DFT results

Compound	Symmetry	Case	observed	Theory	Remark	Calculated minimum direct band gap [eV]
half-Heusler SnNiHf	F-43m	-	-	PBE0	-	2.182
B2NP	Amm2	uniaxial strain ε = -1.5% along [100]	-	GW (G0W0 from PBEsol)	-	2.015
rock salt LiCl	-	+2.4% isotropic strain within the (001) plane	unstrained LiCl (rock salt, Fm-3m): band gap = 9.4 eV (mostly low-temperature values)	GW (G0W0 from LDA)	-	8.972
SrCd2As2	P-3m1	-	-	optB88-vdW	doubtful: the gap is so narrow that the bands may be crossed or inverted	0.052
clausthalite (PbSe)	-	-	smallest direct gap = 0.29 eV (rocksalt, 300 K, direct)	DFT-PBEsol	-	0.171
cubic GaSb	-	under 4 GPa	GaSb (zincblende, F-43m) at ambient pressure: band gap = 0.67 eV (300 K)	B3PW91	-	1.605
layered LiCoO2	R-3m	at 6 GPa	-	GW (G0W0 from PBEsol)	-	1.989
Zn2HgS3	P3m1	-	-	HSE06@PBE	-	1.735
rock salt LiI	-	-	band gap = 6.1 eV (NaCl structure)	GW (G0W0 from PBE)	-	6.263
hexagonal Li3P	P63/mmc	-1% biaxial strain in the (11-20) plane	-	DFT (LDA)	-	2.002
zinc blende BeS	F-43m	uniaxial strain ε = +0.5% along [110]	-	HSE06@PBE	-	6.815
wurtzite ZnS	P63mc	+2.4% uniaxial strain along [0001]	unstrained ZnS (2H, P63mc): band gap = 3.91 eV (2 K, gap at Gamma)	DFT-PBE	-	1.923
alpha-LiAlO2	R-3m	at 3 GPa	-	GW (G0W0 from PBE)	-	9.576
ordered Sc0.5Al0.5N	R-3m	-2.4% isotropic strain within the (0001) plane	-	DFT-PBEsol	-	2.477
SiGe	R-3m	-	-	DFT-PBEsol	-	0.458
ordered In0.5Ga0.5P	P3m1	uniaxial strain ε = +3.6% along [0001]	unstrained In0.5Ga0.5P (alloy, F-43m): band gap = 1.9 eV (295 K)	HSE06@PBE	-	1.200